- BiMgCrO5 [P21/c], double counting: following, kelvin: 600: r2SCAN+DMFT at 600 K, paramagnetic DMFT bandgap Eg in the PM phase 0.0 eV, largest screened local moment along one axis from paramagnetic DMFT 0.91 Bohr magnetons, largest unscreened (instantaneous) local moment along one axis within DMFT 1.78 Bohr magnetons
- kagome FeSn [P6/mmm], double counting: fixed, kelvin: 600: r2SCAN+DMFT at 600 K with a fixed double counting, paramagnetic DMFT bandgap Eg in the PM phase 0.0 eV, largest screened local moment along one axis from paramagnetic DMFT 1.53 Bohr magnetons [experiment: FeSn (P6/mmm): band gap = 0 eV (metallic, no gap)]
- antiperovskite Mn3NZn [Pm-3m], double counting: fixed, kelvin: 600: r2SCAN+DMFT at 600 K with a fixed double counting, paramagnetic DMFT bandgap Eg in the PM phase 0.0 eV, largest unscreened (instantaneous) local moment along one axis within DMFT 3.01 Bohr magnetons
- Mn3Pd5 [Cmmm], double counting: fixed, kelvin: 600: r2SCAN+DMFT at 600 K with a fixed double counting, paramagnetic DMFT bandgap Eg in the PM phase 0.0 eV, largest screened local moment along one axis from paramagnetic DMFT 4.07 Bohr magnetons, largest unscreened (instantaneous) local moment along one axis within DMFT 4.16 Bohr magnetons
- MnTh6Tl2 [P-62m], double counting: fixed, kelvin: 600: r2SCAN+DMFT at 600 K with a fixed double counting, paramagnetic DMFT bandgap Eg in the PM phase 0.0 eV, DMFT quasiparticle mass enhancement m*/mb 1.18, DMFT electronic specific heat coefficient per formula unit 27.2 mJ/(mol K²), largest screened local moment along one axis from paramagnetic DMFT 0.65 Bohr magnetons, largest unscreened (instantaneous) local moment along one axis within DMFT 2.11 Bohr magnetons
- NbMnP [Pnma], double counting: fixed, kelvin: 600: r2SCAN+DMFT at 600 K with a fixed double counting, paramagnetic DMFT bandgap Eg in the PM phase 0.0 eV, largest unscreened (instantaneous) local moment along one axis within DMFT 2.21 Bohr magnetons
- Al3Fe4Si [P4/mmm], double counting: fixed, kelvin: 600: r2SCAN+DMFT at 600 K with a fixed double counting, paramagnetic DMFT bandgap Eg in the PM phase 0.0 eV, largest unscreened (instantaneous) local moment along one axis within DMFT 1.96 Bohr magnetons
- B3Fe5 [I4/mcm], double counting: fixed, kelvin: 600: r2SCAN+DMFT at 600 K with a fixed double counting, paramagnetic DMFT bandgap Eg in the PM phase 0.0 eV, largest screened local moment along one axis from paramagnetic DMFT 0.86 Bohr magnetons, largest unscreened (instantaneous) local moment along one axis within DMFT 1.93 Bohr magnetons
- Co2GeTi [Fm-3m], double counting: fixed, kelvin: 600: r2SCAN+DMFT at 600 K with a fixed double counting, paramagnetic DMFT bandgap Eg in the PM phase 0.0 eV
- MnFe14Si [Cmmm], double counting: fixed, kelvin: 600: r2SCAN+DMFT at 600 K with a fixed double counting, paramagnetic DMFT bandgap Eg in the PM phase 0.0 eV, largest unscreened (instantaneous) local moment along one axis within DMFT 3.05 Bohr magnetons
- Ir3Ni7 [C2/m], double counting: fixed, kelvin: 600: r2SCAN+DMFT at 600 K with a fixed double counting, paramagnetic DMFT bandgap Eg in the PM phase 0.0 eV, DMFT quasiparticle mass enhancement m*/mb 1.38, largest screened local moment along one axis from paramagnetic DMFT 0.16 Bohr magnetons
- CoFe6Si [R-3m], double counting: fixed, kelvin: 600: r2SCAN+DMFT at 600 K with a fixed double counting, paramagnetic DMFT bandgap Eg in the PM phase 0.0 eV, largest screened local moment along one axis from paramagnetic DMFT 2.22 Bohr magnetons, largest unscreened (instantaneous) local moment along one axis within DMFT 2.55 Bohr magnetons
- FeGeSc [P-62m], double counting: fixed, kelvin: 600: r2SCAN+DMFT at 600 K with a fixed double counting, paramagnetic DMFT bandgap Eg in the PM phase 0.0 eV
- half-Heusler AuMnSn, double counting: fixed, kelvin: 600: r2SCAN+DMFT at 600 K with a fixed double counting, paramagnetic DMFT bandgap Eg in the PM phase 0.0 eV, largest screened local moment along one axis from paramagnetic DMFT 3.97 Bohr magnetons, largest unscreened (instantaneous) local moment along one axis within DMFT 4.05 Bohr magnetons
- Al5Fe [I4/mcm], double counting: fixed, kelvin: 600: r2SCAN+DMFT at 600 K with a fixed double counting, paramagnetic DMFT bandgap Eg in the PM phase 0.0 eV
- MoNbO4 [Cmmm], double counting: fixed, kelvin: 600: r2SCAN+DMFT at 600 K with a fixed double counting, paramagnetic DMFT bandgap Eg in the PM phase 0.0 eV, largest screened local moment along one axis from paramagnetic DMFT 2.44 Bohr magnetons, largest unscreened (instantaneous) local moment along one axis within DMFT 2.69 Bohr magnetons
- Fe3Zn5 [Cmmm], double counting: fixed, kelvin: 600: r2SCAN+DMFT at 600 K with a fixed double counting, paramagnetic DMFT bandgap Eg in the PM phase 0.0 eV, largest screened local moment along one axis from paramagnetic DMFT 2.13 Bohr magnetons, largest unscreened (instantaneous) local moment along one axis within DMFT 2.43 Bohr magnetons
- B4Co3Mn [Pm], double counting: fixed, kelvin: 300: r2SCAN+DMFT at 300 K with a fixed double counting, paramagnetic DMFT bandgap Eg in the PM phase 0.0 eV, largest screened local moment along one axis from paramagnetic DMFT 0.48 Bohr magnetons, largest unscreened (instantaneous) local moment along one axis within DMFT 2.01 Bohr magnetons
- CoFeSi [Pnma], double counting: fixed, kelvin: 600: r2SCAN+DMFT at 600 K with a fixed double counting, paramagnetic DMFT bandgap Eg in the PM phase 0.0 eV, largest screened local moment along one axis from paramagnetic DMFT 0.75 Bohr magnetons, largest unscreened (instantaneous) local moment along one axis within DMFT 1.84 Bohr magnetons
- B3Co10Ga [Fm-3m], double counting: fixed, kelvin: 600: r2SCAN+DMFT at 600 K with a fixed double counting, paramagnetic DMFT bandgap Eg in the PM phase 0.0 eV
- Ni5Pt7 [C2/m], double counting: fixed, kelvin: 600: r2SCAN+DMFT at 600 K with a fixed double counting, paramagnetic DMFT bandgap Eg in the PM phase 0.0 eV, largest screened local moment along one axis from paramagnetic DMFT 0.37 Bohr magnetons, largest unscreened (instantaneous) local moment along one axis within DMFT 1.04 Bohr magnetons
- V2Fe3Pt3 [Pmmm], double counting: fixed, kelvin: 600: r2SCAN+DMFT at 600 K with a fixed double counting, paramagnetic DMFT bandgap Eg in the PM phase 0.0 eV, largest screened local moment along one axis from paramagnetic DMFT 1.09 Bohr magnetons, largest unscreened (instantaneous) local moment along one axis within DMFT 2.10 Bohr magnetons
- orthorhombic BFe3, double counting: fixed, kelvin: 600: r2SCAN+DMFT at 600 K with a fixed double counting, paramagnetic DMFT bandgap Eg in the PM phase 0.0 eV
- D03 CoFe3, double counting: fixed, kelvin: 600: r2SCAN+DMFT at 600 K with a fixed double counting, paramagnetic DMFT bandgap Eg in the PM phase 0.0 eV, largest screened local moment along one axis from paramagnetic DMFT 2.06 Bohr magnetons, largest unscreened (instantaneous) local moment along one axis within DMFT 2.47 Bohr magnetons